Computed values

potassium zinc fluoride fluoroperovskite, under uniaxial strain of -0.8% in the [001] direction; AM05; mean electronic relative permittivity 2.364; long-wavelength refractive index (mean over directions) 1.538; birefringence (extraordinary less ordinary index) -0.001; vs experiment: unstrained KZnF3 (Pm-3m): electronic permittivity 2.17 (single crystal, infrared reflectivity at room temperature), refractive index 1.53 (at 589 nm)
IrHf₂NbO₈ (space group Cmm2); r²SCAN; lattice constant a 6.742 Å; lattice constant b 6.761 Å; lattice constant c 6.279 Å; density 8.936 g/cm³; mean distance to the nearest neighbour 2.012 Å
NaCuNb₂O₆ (space group R3); PBEsol; density 5.399 g/cm³; mean distance to the nearest neighbour 1.959 Å; lattice constant a 5.307 Å; lattice constant c 13.93 Å; mean distance from the Cu site to its 6 nearest neighbours 2.394 Å
MgZn2Se3 (space group Imm2); PBEsol; formation energy -0.84 eV/atom
ScCl3, sheet; r²SCAN (remark: doubtful); hole mass (harmonic mean over directions) 1.316 m_e
Ti₂Si₃C₅ (space group R3m), (0001) in-plane biaxial strain of +2.4%; r²SCAN; hole mass (harmonic mean over directions) 2.139 m_e; energy relative to the unstrained cell 17.08 meV/atom; mean in-plane stress, positive in tension 9.699 GPa
Cd3Se2Te (space group P3m1), P3m1 order with 17% unlike pairs; PBEsol; energy relative to the P3m1 order with 33% unlike pairs -0.976 meV/atom
Fe₂PtNi (space group Cmmm), (010) in-plane biaxial strain of -1%; PBEsol; longest distance from Fe to its first shell of neighbours 2.591 Å; strain normal to the (010) plane 0.949 %
Sn2ZrTiO6 (space group Fm-3m); PBE; formation energy -2.23 eV/atom
MgO (magnesium oxide) (space group F-43m); GW (G0W0@PBE); computed smallest direct gap 5.764 eV; vs experiment: MgO (magnesia, Fm-3m): band gap 7.8 eV
YPdGaO₄ (space group I4mm); MACE-MPA-0 (machine-learned potential); volume 12.8 Å³/atom
AuAg₂CuIn₁₂ (space group Pmm2), pressure: 2 GPa; r²SCAN; lattice constant a 4.634 Å; lattice constant b 5.923 Å; lattice constant c 13.77 Å; density 8.148 g/cm³; mean distance to the nearest neighbour 2.758 Å; shortest distance from In to its first shell of neighbours 2.627 Å
TaSbSe₅ (space group I4mm); MACE-MPA-0 (machine-learned potential); lowest optical phonon at the zone centre (negative if imaginary) -40.58 cm⁻¹
Hf₃Cu₄Ge₂ (space group P-62m), under uniaxial strain of +3.6% in the [11-20] direction; r²SCAN; volume 15.6 Å³/atom
ordered AlAs₀.₅Sb₀.₅ (space group P-4m2); PBEsol; hole mass (harmonic mean over directions) 0.186 m_e; shear modulus (Hill average) 33.18 GPa; Young's modulus (Hill average) 84.39 GPa; elastic constant C11 112.5 GPa; elastic constant C12 26.23 GPa
HfVO₄ (space group P-4m2); PBE; volume 10.5 Å³/atom
PbSi₂C₂Sn (space group P3m1), -3.6% uniaxial deformation along [0001], cell otherwise fixed; LDA; density of states within about 0.4 eV of the Fermi level 0.261 states/eV per atom
Sr₂PbHfO₆ (space group Fm-3m); PBEsol; formation energy -2.57 eV/atom
AlAs (aluminum arsenide); PET-OMat-S (machine-learned potential); volume 23.6 Å³/atom; vs experiment: volume 22.67 Å³/atom (diffraction)
HTaS₃ (space group R3m), pressure: 2 GPa; r²SCAN; density 4.255 g/cm³; mean distance to the nearest neighbour 1.983 Å; mean distance from the H site to its 12 nearest neighbours 3.306 Å
ordered Ta₀.₂Nb₀.₈N (space group P-6m2); PET-OMat-S (machine-learned potential); elastic constant C44 196.6 GPa
AuBiSSe (space group R3m), pressure: 3 GPa; PBEsol; lattice constant a 4.093 Å; lattice constant c 22.98 Å; density 7.723 g/cm³; mean distance to the nearest neighbour 2.399 Å; mean distance from the Bi site to its 6 nearest neighbours 2.818 Å
B1 terbium arsenide; PBE; net magnetic moment 2.98 μB/atom
PbCaH₄ (space group Pmn2₁); r²SCAN; formation energy -0.10 eV/atom
Zr₃TaS₈ (space group P2/m); GFN1-xTB (tight binding) (remark: doubtful: it relaxed to a cell whose proportions differ from the given one's by over 8%); density of states within about 0.4 eV of the Fermi level 0.422 states/eV per atom; shear modulus (Hill average) 19.21 GPa; Young's modulus (Hill average) 50.51 GPa; Poisson's ratio (Hill average) 0.315
HfSnGe₂O₈ (space group Cmm2); LDA (remark: doubtful: it includes the strain energy of another functional's geometry); formation energy -2.38 eV/atom
TaNb2W4Al (space group P4/mmm), +3.6% biaxial strain in the (110) plane, other dimensions held; SCAN; density of states within about 0.2 eV of the Fermi level 0.871 states/eV per atom
MgZn₂O₃ (space group Cmc2₁), +3% biaxial strain in (001), no Poisson relaxation; PBE+D3(BJ); hole mass (harmonic mean over directions) 0.754 m_e
K₂SrNiN₆O₁₂ (space group Fm-3); BLYP; largest spin moment on one atom 1.371 μB
ordered Zr₀.₂₅Ti₀.₇₅O₂ (space group Pmmm); PBEsol; hole mass (harmonic mean over directions) 2.333 m_e
AuBiCl4 (space group Cmmm); SevenNet-0+D3(BJ) (machine-learned potential); volume 29.1 Å³/atom
WV₃SeTe₇ (space group Pm), lattice parameters set to WMo₃SeTe₇ values; optB88-vdW; density of states within about 0.4 eV of the Fermi level 0.754 states/eV per atom